Computed values

Compound & Symmetry & observed & Method & Remark & V/N [Å3/atom] \\
\hline
La5Ge3 & P63/mcm & - & MACE-MPA-0 (a learned potential that was trained on PBE), at its own relaxed structure and not DFT's & - & 29.9 \\
Rb3Ta2AsS11 & Cc, monoclinic & volume 25.67 Å³/atom (100 K, diffraction) & DFT (LDA) & - & 23.9 \\
K2Sn2S5 & C2/c & - & DFT-r2SCAN & - & 26.9 \\
tetragonal BaMoO4 & - & volume 16.67 Å³/atom (298 K, diffraction) & rev-vdW-DF2 & - & 16.7 \\
orthorhombic GeS & Pnma, orthorhombic & volume 20.54 Å³/atom (diffraction) & HSE06+D3 & D3 may have made this false & 21.2 \\
manganosite (MnO) & - & volume 10.99 Å³/atom (diffraction) & vdW-DF-cx & - & 10.5 \\
Fe3Al2Si3O12 & Ia-3d & volume 9.54 Å³/atom (100 K, diffraction) & PBE+D3 & D3 may have made this false & 9.6 \\
Mn5Si3O12 garnet & - & volume 10.40 Å³/atom (diffraction) & revPBE+D3 & D3 may have made this false & 10.4 \\
Cs2ZnGe3Se8 & P2_12_12_1, orthorhombic & volume 30.14 Å³/atom (293 K, diffraction) & r2SCAN+D3 & - & 30.1 \\
zinc-blende ZnSe & - & volume 22.55 Å³/atom (diffraction) & vdW-DF-cx & - & 22.7 \\
B2 NiGa & Pm-3m, cubic & volume 12.02 Å³/atom (diffraction) & DFT-r2SCAN & - & 11.9 \\
AgCd2GaS4 & Pmn2_1, orthorhombic & volume 23.30 Å³/atom (293 K, diffraction) & r2SCAN0 & - & 23.3 \\
Na3VB6O13 & P2_12_12_1, orthorhombic & volume 10.77 Å³/atom (273 K, diffraction) & LAK & - & 10.5 \\
B6O & R-3m, rhombohedral & volume 7.37 Å³/atom (diffraction) & r2SCAN+D4 & - & 7.3 \\
CuFeSe2 & P-42m, tetragonal & CuFeSe2 (P-42c): volume 21.12 Å³/atom (diffraction) & RPBE & - & 23.0 \\
In4Te3 & Pnnm, orthorhombic & volume 31.62 Å³/atom (diffraction) & optB88-vdW & - & 33.4 \\
L10 FePt & P4/mmm, tetragonal & volume 13.80 Å³/atom (diffraction) & DFT-r2SCAN & - & 14.0 \\
C1b MnPtSn & - & volume 20.48 Å³/atom (diffraction) & DFT-HSE06 & - & 20.4 \\
iridarsenite (IrAs2) & P21/c & volume 17.34 Å³/atom (diffraction) & HSEsol & - & 17.0 \\
diamond-cubic Ge & - & volume 22.63 Å³/atom (diffraction) & AM05 & - & 22.9 \\
fcc Cs & - & Cs (Im-3m): volume 111.66 Å³/atom (78 K, diffraction) & DFT-PBE & - & 117.5 \\
C15 MgCu2 & - & volume 14.42 Å³/atom (diffraction) & PBE+D3 & - & 13.8 \\
h-LuMnO3 & P6_3cm, hexagonal & volume 11.96 Å³/atom (293 K, diffraction) & MS2 & - & 11.8 \\
half-Heusler HfPtSn & - & volume 20.94 Å³/atom (diffraction) & DFT-r2SCAN & - & 21.3 \\